Computed values

We ran PBEsol on PbTi2HfO6 (P4/mmm) and found that its calculated band gap is 0.0 eV.
We ran HSE06@PBE on Pb2ZrHfO6 (P4mm) and found that its calculated band gap is 3.3 eV.
When Cs2CuNbSe4 (Fddd) (at 1.5 GPa) is calculated with PBEsol, the calculated band gap is 1.6 eV.
When ordered Al0.25Ga0.75N (P3m1) is calculated with PBE0, the calculated band gap is 4.3 eV. In the lab, Al0.25Ga0.75N (alloy, amorphous) shows an optical gap of 4.1 eV (film, from transmission cutoff near 300 nm, UV-visible transmission).
When tetragonal NaNbO3 (P4/mbm) is calculated with revPBE, the calculated band gap is 1.7 eV. Experiment gives NaNbO3 (Pbcm) a band gap of 3.78 eV (295 K, spectroscopic ellipsometry).
We ran revTPSS on BaSrTi2O6 (Pm) (+3% uniaxial strain along [100], other dimensions held) and found that its calculated band gap is 2.2 eV. In the lab, Ba0.5Sr0.5TiO3 (alloy, Pm-3m) shows an optical gap of 3.2 eV (film, spin-coated at 8000 rpm on Si, annealed at 850 C, Tauc plot from reflectance).
We ran PBEsol on cotunnite-type SrH2 and found that its calculated band gap is 2.9 eV.
We ran HSE06@PBE on SnCdO2 (P4mm) (on the lattice of SnZnO2) and found that its calculated band gap is 1.0 eV.
When SnReS2Se2 (P3m1) (-3% uniaxial strain along [11-20]) is calculated with PBE+D3(BJ), the calculated band gap is 0.0 eV.
We ran PBEsol on Y3AlO6 (R3) (-2.4% uniaxial strain along [11-20]) and found that its calculated band gap is 4.7 eV.
We ran HSE06@PBE on BaSrZr2O6 (P4/mmm) and found that its calculated band gap is 5.1 eV.
When InGa6AlN8 (Pm) (+1% biaxial strain in the (010) plane, other dimensions held) is calculated with HSE06@PBE, the calculated band gap is 2.5 eV.
When an isolated sheet of TiSe2 is calculated with PBE+SOC, the calculated band gap is 0.0 eV.
We ran r²SCAN on Pb4SnSe3Te2 (Cm) and found that its calculated band gap is 0.6 eV.
We ran PBE+D3(BJ) on TaMoS4 (P-6m2) and found that its calculated band gap is 0.0 eV.
When CoAg (R-3m) (spins alternating (0001) planes) is calculated with PBEsol, the calculated band gap is 0.0 eV.
We ran HSE06@PBE on LiNbO3-type ZnGeO3 (R3c) (-2% biaxial strain in the (10-10) plane) and found that its calculated band gap is 3.3 eV.
When ordered Hf0.5Zr0.5I4 (P2) is calculated with LDA, the calculated band gap is 1.7 eV.
When In2Al2As3P (Fmm2) is calculated with r²SCAN+rVV10, the calculated band gap is 1.4 eV.
We ran PBEsol on CuPt7 (Fm-3m) (-0.5% uniaxial strain along [110]) and found that its calculated band gap is 0.0 eV.
When ordered W0.25Mo0.75N (P-6m2) is calculated with PBEsol, the calculated band gap is 0.0 eV.
When Ti2CSe2 (I4/mmm) (at 6 GPa) is calculated with LDA, the calculated band gap is 0.0 eV.
We ran HSE06@PBE on NaGaF4 (I-4m2) and found that its calculated band gap is 6.9 eV.
When Nb2MoWFe8 (P3m1) (on the lattice of Hf2MoWFe8) is calculated with PBEsol (remark: doubtful), the calculated band gap is 0.0 eV.
When Zr2VCN2 (P-3m1) (on the lattice of Ti2VCN2) is calculated with PBE (remark: doubtful), the calculated band gap is 0.0 eV.
We ran PBE+D3(BJ) on zinc-blende InAs (F-43m) (-3% biaxial strain in the (001) plane, other dimensions held) and found that its calculated band gap is 0.0 eV. In the lab, unstrained InAs (sphalerite, F-43m) shows a band gap of 0.36 eV (at Γ).
We ran r²SCAN on V2TaTiC4 (P2/c) (+1.5% biaxial strain in the (100) plane) and found that its calculated band gap is 0.0 eV.
When In3GaN4 (Cm) (+2.4% biaxial strain in the (001) plane) is calculated with r²SCAN (remark: doubtful: so small a gap may close between the k-points), the calculated band gap is 0.1 eV.
We ran PBE0@PBE on cubic CsO4Cl (F-43m) (+2.4% biaxial strain in the (001) plane) and found that its calculated band gap is 7.9 eV.
We ran PBEsol on HfSnS4 (P4/mmm) (at 1 GPa) and found that its calculated band gap is 0.0 eV.
We ran PBEsol on Cs2CdSeSO6 (R3m) (at 4.5 GPa) and found that its calculated band gap is 3.7 eV.
We ran GW (G₀W₀@PBE) on 2H-SiC (P63mc) (+1.5% biaxial strain in the (0001) plane, other dimensions held) and found that its calculated band gap is 3.3 eV. As measured, unstrained SiC (2H, P63mc) has a band gap of 3.2 eV.